DFT results

At the MACE-MPA-0 (machine-learned potential) level, CaLaCoCu [Amm2, orthorhombic] shows a lowest Γ-point phonon frequency excluding acoustic modes (imaginary reported as negative) of 52.68 cm⁻¹.
At the HSE06 level, ordered Zn₀.₂₅Cd₀.₇₅S₀.₂₅Se₀.₅Te₀.₂₅ [Cm, monoclinic] shows a theoretical density of 5.356 g/cm^3, a ⟨dNN⟩ of 2.555 Å, a unit cell dimension a of 14.26 Å, a unit cell dimension b of 4.270 Å, a lattice parameter c of 7.457 Å and an angle β between the conventional lattice vectors a and c of 100.4 degrees.
According to PBEsol+D3(BJ), Rb₂NaAlH₆ [Fm3̄m, cubic] has a directionally averaged hole effective mass (harmonic mean) of 0.944 m_0.
At the PBEsol level, antifluorite K₂Te (ε = +4.5% along [001], all other strain components zero) shows a calculated bandgap energy of 2.01 eV.
At the SCAN+rVV10 level, K2H2Te [C2/c] (remark: doubtful) shows a directionally averaged hole effective mass (harmonic mean) of 3.772 m_0.
At the HSE06 level, NbSe₂ [P6₃/mmc, hexagonal] shows a calculated bandgap energy of 0.00 eV. Experimentally, it has a band gap of 0 eV (2H, a metal, no gap).
According to HSE06, BaLa₂Se₃ [P3̄m1, trigonal] (+1.2% shear, axes [112̄0] and [0001]) (remark: without LO-TO splitting) has a highest Γ-point phonon frequency of 189 cm⁻¹.
According to r²SCAN+D3(BJ)-ATM, Zn3SbI3 [Pm] has a formation energy from the elements of -0.60 eV/atom.
According to TASK, ordered Mg₀.₂₅Cd₀.₅Zn₀.₂₅Te [R3m, rhombohedral] has an effective mass of electrons of 0.16 m_0.
According to LDA, ScRhZn₄ [F4̄3m, cubic] (remark: doubtful: it includes the strain energy of another functional's geometry) has a formation energy from the elements of -0.52 eV/atom.
According to PBEsol, BiNbO₄ [C2, monoclinic] (constrained to the BiVO₄ lattice) has a calculated direct band gap of 3.377 eV. Experimentally, unstrained BiNbO4 (P-1) has a band gap of 3.36 eV (powder, diffuse reflectance).
According to TM, cubic perovskite SrFeO₃ [Pm3̄m, cubic] (+3% axial strain in the [001] direction) has an electronic density of states near the Fermi level (within about 0.2 eV) of 0.224 states/eV per atom, a DOS spin polarization near EF of -26.95 %, a max. atomic spin moment ms of 2.902 μB, an E(ε) − E(0) of 6.952 meV per atom and a uniaxial stress (tension positive) of 6.521 GPa. When unstrained SrFeO3 (cubic perovskite, Pm-3m) is measured, the ordered moment is 2.7 μB (for Fe, 77 K, stoichiometric, helical order).